| Compound | Space group | System | Method | Volume [Å^3/atom] | observed |
|---|---|---|---|---|---|
| wurtzite GaN | P63mc | - | PBEsol | 11 | volume = 11.52 Å³/atom (diffraction) |
| MnS | P6₃/mmc | - | PBE | 16 | MnS (F-43m): volume = 21.95 Å³/atom (diffraction) |
| CoRu₂Ni | Cm | - | PBEsol | 12 | - |
| LuMn₄Al₈ | I4/mmm | - | revPBE | 15 | - |
| LaBi₂O₄Cl | P4/mmm | - | PBEsol+D3(BJ) | 17 | - |
| TaP | P-6m2 | - | PET-MAD-S 1.6 (machine-learned potential) | 16 | - |
| In₂Ga₄PAs₅ | Pm | (001)-plane biaxial strain: +1.6% | PET-MAD-S 1.6 (machine-learned potential) | 25 | - |
| HgZnSe₂ | P3m1 | - | PBEsol | 26 | - |
| Co₃Ge₂ | P6̄m2 | uniaxial strain ∥ [0001]: -0.75% | CHGNet 0.3.0 (machine-learned potential) | 13 | - |
| MgCdZn2O4 | P3m1 | -1% biaxial strain in the (11-20) plane | PBEsol | 13 | - |
| GaAl₄N₅ | R3m | - | PBE | 11 | - |
| Lu₄HfO₄Se₄ | C2/m | - | MACE-MPA-0 (machine-learned potential) | 19 | - |
| GaAlN₂ | Pm | - | MACE-MPA-0 (machine-learned potential) | 9 | - |
| B₂NAs | P4̄m2 | uniaxial strain ∥ [001]: -0.5% | WC | 10 | - |
| Ba₂TiSnO₆ | Fm3̄m | - | LDA | 13 | - |
| LaIr₃ | R3̄m | under 12 GPa | PBEsol | 17 | - |
| PtSi | Pm-3m | - | MACE-MPA-0 (machine-learned potential) | 14 | PtSi (Pnma): volume = 14.95 Å³/atom (diffraction) |
| ZnSnO₃ | C2/m | - | PBEsol | 12 | - |
| BiSbTe₃ | R3m | - | PBE+D3(BJ) | 33 | - |
| AgAl3 | P4/mmm | -1% biaxial strain in the (001) plane | PBE | 16 | - |
| cubic antiperovskite Ca₃NBi | - | - | LDA | 22 | volume = 23.36 Å³/atom (diffraction) |
| CdZn₃S₄ | P3m1 | uniaxial strain ∥ [0001]: +0.8% | PBE | 22 | - |
| Ag₁₁CuSn₄ | Pm | (001)-plane biaxial strain: -2% | PBE | 19 | - |
| akimotoite (MgSiO3) | R-3 | at 2.5 GPa | PBEsol | 9 | MgSiO3 (R-3) at ambient pressure: volume = 8.75 Å³/atom (diffraction) |